Calculations on Gd3Be2AlO8 (No. 14) with DFT (r2SCAN) (remark: the magnetic order is undecided) yield a largest atomic moment of 6.86 μB, a magnetisation of 0.00 T and a lead of parallel spins over the best other order of -2 meV per magnetic atom. With r²SCAN+U, we obtain for Eu3FeO6 (No. 36) a largest atomic moment of 5.96 μB, a magnetisation of 1.07 T and a lead of parallel spins over the best other order of -10 meV per magnetic atom. Experimentally, MnTe2 (Pa-3) has an ordered moment of 4.28 μB (for Mn, 4 K, neutron diffraction). With r²SCAN+U, we obtain for MnTe2 (No. 164) a largest atomic moment of 4.08 μB, a magnetisation of 0.44 T, a size of the spin polarisation at Fermi level of 62 % and a lead of parallel spins over the best other order of 59 meV per magnetic atom. With DFT (r2SCAN), we obtain for Mn2Co3IrSi2 (P-4m2) a largest atomic moment of 3.24 μB, a magnetisation of 1.25 T, a size of the spin polarisation at Fermi level of 100 % and a lead of parallel spins over the best other order of 91 meV per magnetic atom.